DFT results

formula & symmetry & system & functional & remark & result & experimental value \\
\hline
PtPd$_{3}$Te$_{2}$Se$_{6}$ & P1 & - & DFT-PBEsol & - & density of states within about 0.4 eV of the Fermi energy 0.411 states/eV per atom & - \\
La$_{4}$Pd$_{3}$Rh & P$\bar{1}$ & (001)-plane biaxial strain: -1% & DFT-PBEsol & - & calculated electronic band gap 0.00 eV & - \\
GdHgGa & P6$_{3}$/mmc & - & SCAN+rVV10 & - & net spin moment 2.52 μB/atom & - \\
Ba$_{4}$Mg$_{4}$AsP$_{3}$O$_{2}$ & Amm2 & - & DFT-HSE06 & - & a-axis lattice constant 6.151 angstrom; lattice constant b 6.151 angstrom; c-axis length 16.73 angstrom; crystallographic density D$_{x}$ 4.440 g/cm3; average nearest-neighbor distance ⟨d$_{NN}$⟩ 2.523 angstrom; shortest O–neighbor distance in the first coordination shell 2.175 angstrom & - \\
Sc$_{5}$Fe$_{4}$Ga & P4/mmm & - & DFT-r2SCAN & - & calculated electronic band gap 0.00 eV & - \\
C$_{2}$MgN$_{2}$Se$_{2}$ & P2$_{1}$/c & - & rVV10 & doubtful & m$_{h}$* (harmonic average over directions) 0.937 m_0 & - \\
Ru$_{2}$PtGa$_{3}$ & P4/mmm & - & SevenNet-0 (machine-learned potential) & - & volume per atom 14.5 A^3/atom & - \\
SbAs$_{3}$Se$_{6}$ & P2$_{1}$/m & uniaxial strain ∥ [100]: +0.8% & MN15 & - & calculated smallest valence-to-conduction band gap at the same k-point 2.506 eV & - \\
bcc Fe & Im-3m & -0.8% uniaxial strain along [111] & PET-OMat-S (machine-learned potential) & - & volume per atom 11.3 A^3/atom & unstrained Fe (Im-3m): volume 11.64 Å³/atom (10 K, diffraction) \\
VFeIrNi & Pmmm & (001) plane strained biaxially by +1%, remaining dimensions unchanged & DFT-r2SCAN & doubtful & density of states within about 0.2 eV of the Fermi energy 0.492 states/eV per atom; mean magnitude of the group velocity on the Fermi surface 3.639 10⁵ m/s; spin polarisation in the vicinity of the Fermi level -67.83 %; maximum site-projected spin moment 2.859 Bohr magnetons; strain-induced change in total energy 3.443 meV atom⁻¹; average in-plane stress (tensile positive) 4.477 GPa & - \\
Ba$_{3}$As$_{2}$Bi & P$\bar{6}$2m & - & rMS-RPBEl & - & volume per atom 40.4 A^3/atom & - \\
TeAsBr & P2$_{1}$/m & - & vdW-DF-cx & - & volume per atom 28.5 A^3/atom & - \\
CoAl$_{2}$ & Fm$\bar{3}$m & - & MACE-MPA-0 (machine-learned potential) & - & modulus of rigidity (Hill average) 45.80 GPa; VRH-averaged elastic modulus E 120.6 GPa; c$_{11}$ 167.8 GPa; c$_{12}$ 79.92 GPa; c$_{44}$ 47.09 GPa; isotropic Poisson ratio (VRH) 0.316 & - \\
CuC4N6 & P42/mnm, tetragonal & fixed MnC4N6 cell & DFT-r2SCAN & - & modulus of rigidity (Hill average) 10.37 GPa; VRH-averaged elastic modulus E 25.73 GPa; c$_{11}$ 6.35 GPa; c$_{12}$ 4.27 GPa; c$_{13}$ 10.16 GPa; c$_{33}$ 189.8 GPa & - \\
Mn$_{14}$CrCo & P4/mmm & - & MEAM (force field) & - & modulus of rigidity (Hill average) 41.94 GPa; VRH-averaged elastic modulus E 114.5 GPa; c$_{11}$ 212.6 GPa; c$_{12}$ 87.28 GPa; c$_{13}$ 124.9 GPa; c$_{33}$ 175.3 GPa & - \\
TaCo$_{4}$Al$_{5}$ & P4/mmm & (001)-plane biaxial strain: +0.5% & HISS & - & volume per atom 12.1 A^3/atom & - \\
NpP & P$\bar{6}$m2 & - & AM05 & - & density of states within about 0.2 eV of the Fermi energy 2.704 states/eV per atom; mean magnitude of the group velocity on the Fermi surface 1.134 10⁵ m/s; spin polarisation in the vicinity of the Fermi level 88.46 %; maximum site-projected spin moment 3.553 Bohr magnetons; energy relative to the rock-salt phase 283.9 meV atom⁻¹ & NpP (NaCl type, Fm-3m): ordered moment 2.3 μB (for Np, larger of two moments in 3+3- structure) \\
Fr2KGaCl6 & Fm-3m & - & SCAN & - & conduction-band effective mass 0.56 m_0 & - \\
Ti & P6/mmm & -0.5% uniaxial strain along [0001] & DFT-r2SCAN & doubtful: the average over energy may be far from the value at the Fermi level itself, and can even change the other way & density of states within about 0.2 eV of the Fermi energy 0.837 states/eV per atom & - \\
Ag2AlFeCl6I2 & P1 & no spin & DFT-PBEsol & - & volume per atom 29.0 A^3/atom & - \\
RbMnSb & P4/nmm & lattice fixed to that of RbMnAs & DFT-HSE06 & - & net spin moment 0.00 μB/atom & - \\
NiAl$_{3}$ & Pmmm & (001)-plane biaxial strain: +0.8% & DFT-PBEsol & without LO-TO splitting & highest-frequency Γ mode without LO–TO splitting 387 cm-1 & - \\
ZnGaAlS$_{4}$ & I$\bar{4}$ & (001)-plane biaxial strain: -2.4% & DFT-r2SCAN & - & out-of-plane strain ε$_{⊥}$ for the (001) orientation 2.288 % & - \\
Zn4HgSeTe4 & P1 & +2.4% biaxial strain in the (001) plane & PET-MAD-S 1.6+D3(BJ) (machine-learned potential) & - & volume per atom 28.7 A^3/atom & - \\
NbF$_{4}$ & I4/mmm & - & r2SCAN+rVV10 & - & density of states within about 0.2 eV of the Fermi energy 0.457 states/eV per atom; modulus of rigidity (Hill average) 38.68 GPa; VRH-averaged elastic modulus E 94.74 GPa; c$_{11}$ 311.8 GPa; c$_{12}$ 27.24 GPa; c$_{13}$ 0.55 GPa & - \\
ordered Ba$_{0.5}$Sr$_{0.5}$O & P$\bar{6}$m2 & uniaxial strain ∥ [11$\bar{2}$0]: -1% & DFT-PBEsol & without LO-TO splitting & highest-frequency Γ mode without LO–TO splitting 451 cm-1 & - \\
Sc$_{2}$FeCo$_{3}$ & R$\bar{3}$m & (0001)-plane biaxial strain: +0.8% & MACE-MPA-0 (machine-learned potential) & - & strain-induced change in total energy 1.121 meV atom⁻¹; average in-plane stress (tensile positive) 1.584 GPa & - \\
ZnInPS & R3m & - & N12 & - & volume per atom 22.4 A^3/atom & - \\
L11 PtCu & R$\bar{3}$m & uniaxial strain ∥ [11$\bar{2}$0]: -1.5% & DFT (LDA) & - & volume per atom 13.1 A^3/atom & - \\
IrRh2Pt12 & I4/m & at 20 GPa & OFR2 & - & R at 589 nm 78.71 %; absorption index k at 589 nm 5.456; refractive index at 193 nm 1.027; absorption index k at 193 nm 1.490 & - \\
CV$_{2}$ & P$\bar{3}$m1 & uniaxial strain ∥ [0001]: +2.4%, transverse dimensions constant & DFT-HSE06 & - & calculated electronic band gap 0.00 eV & unstrained VC0.5 (alloy, orthorhombic, Pbcn): band gap 0 eV (a metal, no gap) \\
ordered V$_{2}$In$_{0.5}$Al$_{0.5}$C & P$\bar{6}$m2 & - & DFT-HSE06 & doubtful: it includes the strain energy of another functional's geometry & ΔH$_{f}$ -0.54 eV/atom & - \\